DFT results

PBEsol run on ZrN in P63/mmc finished: energy of formation = -1.60 eV/atom; vs measured: ZrN (fcc metal lattice, Fm-3m): formation enthalpy -365.3 kJ/mol, or -1.893 eV/atom (298 K)
TPSS run on Y₄In₃Cu in Im3̄m (remark: doubtful: it includes the strain energy of another functional's geometry) finished: energy of formation = -0.42 eV/atom
LDA run on ordered Hf₀.₅Ti₀.₅SSe in Pm, two-dimensional crystal, layer number N = 1 (remark: doubtful: it includes the strain energy of another functional's geometry) finished: energy of formation = -1.39 eV/atom
PET-OMAD-S (machine-learned potential) run on ordered Hf₀.₈Zr₀.₂C in C2/m finished: energy of formation = -0.99 eV/atom
PBE run on B₁₂GeC₂ in Cm (remark: doubtful: it includes the strain energy of another functional's geometry) finished: energy of formation = -0.04 eV/atom
PET-OMat-S+D3(BJ) (machine-learned potential) run on ordered SrAl₁.₅In₀.₅S₄ in Pm finished: energy of formation = -1.46 eV/atom
PET-OMat-S (machine-learned potential) run on InAuCuSb in P3m1 finished: energy of formation = -0.10 eV/atom
PBEsol run on Si3GeN4O2 in P1 (remark: doubtful: it includes the strain energy of another functional's geometry) finished: energy of formation = -1.47 eV/atom
MACE-MPA-0 (machine-learned potential) run on NaTaO₃ in R3̄ finished: energy of formation = -2.80 eV/atom; vs measured: NaTaO3 (orthorhombic perovskite, Pnma): formation enthalpy -1378 kJ/mol, or -2.856 eV/atom (powder, 298 K, oxide melt solution calorimetry with thermochemical cycle)
PET-OMat-S (machine-learned potential) run on TaW₃Mo in Fmm2 finished: energy of formation = -0.05 eV/atom
r²SCAN+D3(BJ) run on ordered Sb₂Se₁.₅Te₁.₅ in C2/m (remark: doubtful: it includes the strain energy of another functional's geometry) finished: energy of formation = -0.18 eV/atom
MACE-MPA-0 (machine-learned potential) run on Ge₂SiC₃ in Cm finished: energy of formation = 0.47 eV/atom